Task: estimate the HSE03 result for Ge₂N₂O [Cmc2₁].
Answer: calculated band-gap energy 3.8 eV

Task: estimate the r2SCAN result for ordered Ge₀.₇₅Sn₀.₂₅ [P3m1].
Answer: calculated band-gap energy 0.0 eV

Q: What does LAK give for SnSi₅(010) [Imm2] (film thickness: 17.8 Å, termination: H)?
A: The calculated band-gap energy is 1.0 eV.

Q: What does PBE0@PBE give for ordered Ta₀.₅Nb₂.₅N₅ [Cm]?
A: The calculated band-gap energy is 2.7 eV.

Q: What does LDA give for a two-dimensional (2D) nanosheet of TiSn₄S₁₀ [C2/m] (2 layers thick)?
A: The calculated band-gap energy is 0.5 eV.

Q: What does r²SCAN+D3(BJ)-ATM give for MgZn₂O₃(11-20) [P3m1] (film thickness 4.9 Å)?
A: The calculated band-gap energy is 2.3 eV.
When MgZn2O3 (alloy, P63mc) is measured, the band gap is 3.99 eV (film, optical transmission).

Task: estimate the WC result for CoRhAl₄(11-20) [R-3m] (film thickness 8.1 Å).
Answer: calculated band-gap energy 0.0 eV

Q: What does PBE give for a two-dimensional (2D) nanosheet of Ge₅CP₆?
A: The calculated band-gap energy is 0.8 eV.

Q: What does vdW-DF-cx give for ordered ZnS₀.₅Te₀.₅ [P3m1]?
A: The calculated band-gap energy is 0.3 eV.
In the lab, ZnS0.5Te0.5 (alloy) shows a band gap of 2.36 eV.

Q: What does HSE06@PBE give for indium phosphide(110) (film thickness 8.4 Å)?
A: The calculated band-gap energy is 1.8 eV.
Experiment gives bulk InP (zinc blende, F-43m) a band gap of 1.34 eV (300 K).

Q: What does r2SCAN give for ordered SnS₀.₅Te₀.₅(010) [Cm] (film thickness 8.5 Å)?
A: The calculated band-gap energy is 0.8 eV.

Q: What does HSE06@PBE give for a two-dimensional (2D) nanosheet of ordered Mg₀.₅Zn₀.₅Br₂ [C2/m] (3 layers thick)?
A: The calculated band-gap energy is 4.6 eV.